r2SCAN predicts that ScGaO3 (P63/mmc) has a lattice constant a of 3.286 Å, a c-axis length of 11.76 Å, a theoretical density of 4.915 g/cm^3 and a mean distance to the closest neighbouring atom of 1.967 Å.
rVV10 predicts that SiSI2 (C2/m) (uniaxial strain ∥ [010]: -1.5%) has a lattice constant a of 15.01 Å, a lattice parameter b of 3.587 Å, a c-axis length of 11.11 Å, a theoretical density of 4.019 g/cm^3, a mean distance to the closest neighbouring atom of 2.436 Å and a minimum first-shell distance around S of 2.072 Å.
PBEsol gives ordered Nb1.5Ta1.5Al (R32) (remark: doubtful) a lattice constant a of 7.291 Å and a c-axis length of 8.882 Å.
r2SCAN gives NbFeSb half-Heusler a lattice constant a of 5.923 Å, a theoretical density of 8.647 g/cm^3, a mean distance to the closest neighbouring atom of 2.565 Å, a minimum first-shell distance around Nb of 2.565 Å and a longest Nb–X distance (X = first-shell neighbor) of 2.565 Å. In experiments on NbFeSb (F-43m), a = 5.956 Å (300 K, powder XRD).